Computed values

When tetragonal ordered HfSn0.5Ge0.5O4 in I-4m2, #119 (+0.75% [110]/[001] shear strain) is calculated with hybrid DFT (HSE06), the calculated lowest direct band-gap energy E_dir is 5.096 eV. We ran HSE06+D3 on rhombohedral CdIn2S4 in R-3m, #166 and found that its calculated lowest direct band-gap energy E_dir is 1.854 eV and its m_h* (harmonic average over directions) is 0.862 mₑ. When CdIn2S4 (Fd-3m) is measured, the smallest direct gap is 2.5 eV (300 K, reflectivity) and the hole mass is 0.3 m_e. When monoclinic CuBSSe in Cc, #9 (under 12 GPa pressure) is calculated with M05-2X, the calculated lowest direct band-gap energy E_dir is 4.548 eV. We ran WC on orthorhombic RbScGaF7 in Amm2, #38 (under uniaxial strain of +1.2% in the [001] direction) and found that its calculated lowest direct band-gap energy E_dir is 4.639 eV. We ran hybrid DFT (HSE06) on cubic SnO2 in Fd-3m, #227 and found that its calculated lowest direct band-gap energy E_dir is 3.635 eV. Measurements on SnO2 (P42/mnm) find a band gap of 3.6 eV (300 K, optical). We ran evGW0@PBEsol on monoclinic HfGeN2O in Cc, #9 (-1.5% (001) biaxial strain, out-of-plane dimension fixed) and found that its calculated lowest direct band-gap energy E_dir is 5.127 eV. When triclinic C8H5IN2O6 in P-1, #2 is calculated with HSE06+D3(BJ), the calculated lowest direct band-gap energy E_dir is 3.216 eV. We ran TASK on C2H6Zn in P21/c and found that its calculated lowest direct band-gap energy E_dir is 6.173 eV. When rhombohedral ordered Al0.25Ga0.75Sb0.5As0.5 in R3m, #160 is calculated with ωB97X, the calculated lowest direct band-gap energy E_dir is 4.935 eV. When orthorhombic ordered BeHg0.5Zn0.5Se0.5Te1.5 in Pmm2, #25 is calculated with hybrid DFT (HSE06), the calculated lowest direct band-gap energy E_dir is 1.989 eV. When tetragonal ordered Cs0.5Rb0.5MgBi in P4mm, #99 is calculated with hybrid DFT (HSE06), the calculated lowest direct band-gap energy E_dir is 1.105 eV. We ran vdW-DF2 on TiPt2S2Se4 in P3m1 (on the lattice of HfPt2S2Se4) and found that its calculated lowest direct band-gap energy E_dir is 0.157 eV.